an optimally tuned hybrid (PBE-based) run on thiogallate-type cadmium aluminum sulfide finished: tuned share of exact exchange at short range = 34.4 %, spread of the Wannier function that it's tuned on = 2.01 Å²
r²SCAN+U run on Mn₃CrO₆ (space group C2/m, #12) (remark: the magnetic order is undecided) finished: largest atomic moment = 3.97 μB, magnetisation = 0.58 T, lead of parallel spins over the best other order = -1 meV per magnetic atom
r²SCAN+U+rVV10 run on KVWBr₆ (space group P3, #143) finished: largest atomic moment = 2.52 μB, magnetisation = 0.00 T, lead of parallel spins over the best other order = -136 meV per magnetic atom
r²SCAN+rVV10 run on CsHgSb (space group P6̄m2, #187) finished: net magnetic moment = 0.0 μB/atom
PBE run on CaRh₂B₂ (space group Fddd, #70) finished: density = 6.10 g/cm³, energy above competing phases = -22 meV/atom, cohesive energy = 5.78 eV/atom, states at Fermi level = 0.18 per eV per atom
r²SCAN+U run on KNiMnOF5 (space group Imm2) finished: computed least direct gap = 1.37 eV
r²SCAN run on MnNi6AlH (space group F-43m) finished: formation energy = -0.3 eV/atom
PBEsol run on NaNbO3 (space group Pm-3m), compare: structure finished: volume in PBEsol = 12.27 Å³ per atom, formation energy in PBEsol = -2.533 eV per atom; vs experiment: volume 12.24 Å³/atom (diffraction); NaNbO3 (Pbcm): formation enthalpy -1315.9 kJ/mol (298 K)
r²SCAN run on Ti2FeIr (space group Fm-3m) finished: net magnetic moment = 0.2 μB/atom
r²SCAN, contact part run on MgFeSiO₄ (space group Imma, #74), element: Fe finished: contact hyperfine field at Fe = 28.0 T
r²SCAN0 run on rubidium hexafluorozirconate (Rb₂ZrF₆) (space group Fm3̄m, #225) finished: formation energy = -3.7 eV/atom
r²SCAN run on Eu₃SbBr₃ (space group Pm3̄m, #221) finished: bulk modulus = 28 GPa
r²SCAN run on ThMnAsN (space group P4/nmm, #129) finished: computed least direct gap = 1.12 eV
r²SCAN+rVV10 run on HgPtCl₆ (space group R3̄, #148) finished: volume = 23 Å³/atom
r²SCAN run on Nb3B3C (space group Cmcm) finished: bulk modulus = 287 GPa
r²SCAN+D4 run on hypochlorous anhydride (Cl₂O) (space group I4₁/amd, #141) finished: density = 2.22 g/cm³, energy above competing phases = 294 meV/atom